With PBEsol+U+SOC, we obtain for normal spinel zinc orthostannate a lowest optical phonon frequency at Γ (imaginary shown as negative) of 108.3 1/cm.

Calculations on orthorhombic SrNiAuZn$_2$ (#63) with HSE (remark: doubtful) yield a mixing energy relative to SrAu$_2$Zn$_2$ and SrNi$_2$Zn$_2$ in the I4/mmm structure of -13.97 meV/atom.

With PET-OMat-S (machine-learned potential), we obtain for Ag3Ga (Pm-3m) (-1.6% biaxial strain in the (111) plane) (remark: without LO-TO splitting) a maximum zone-center phonon frequency (no LO-TO splitting) of 165 1/cm.

Calculations on orthorhombic NiCd (#62) with r²SCAN yield a density of electronic states g(E) within roughly 0.2 eV on either side of the Fermi level of 0.599 states/eV per atom.

With DFT-LDA, we obtain for rhombohedral Au$_8$SeF$_6$ (#148) (at the lattice parameters of Au$_8$SF$_6$) a density of electronic states g(E) within roughly 0.4 eV on either side of the Fermi level of 0.210 states/eV per atom.

In the lab, unstrained Sr2CuO3 (single-chain cuprate, Immm) shows a band gap of 1.5 eV. Calculations on orthorhombic Sr$_2$CuO$_3$ (distrontium cuprate) (#71) (+2.4% (001) biaxial strain, out-of-plane dimension fixed) with HSE12 yield a calculated electronic band gap of 0.00 eV.

Calculations on orthorhombic Mg$_2$CdZnTeSe$_3$ (#25) with vdW-DF3-opt1 yield a conduction-band effective mass of 0.13 m₀.

When SnO (P4/nmm) is measured, the volume is 18.13 Å³/atom (296 K, diffraction). Calculations on cubic SnO (stannous oxide) (#225) with vdW-DF-cx yield a V/N of 16.2 Å³ per atom.

Calculations on tetragonal AuCuIn$_4$ (#97) with DFT-LDA (remark: doubtful: it includes the strain energy of another functional's geometry) yield an E$_{form}$ of -0.09 eV/atom.

Calculations on Sn5SSe3Te (R3m) with HSE yield a conduction-band effective mass of 0.18 m₀.

With r²SCAN, we obtain for hexagonal RuNi$_2$Cu (#187) ((11$\bar{2}$0)-plane biaxial strain: +1%) (remark: without LO-TO splitting) a maximum zone-center phonon frequency (no LO-TO splitting) of 270 1/cm.

Calculations on monoclinic Sn$_3$S$_2$I$_2$ (#12) with PET-MAD-S 1.6 (machine-learned potential) yield a Debye temperature from elastic wave velocities of 154.3 K.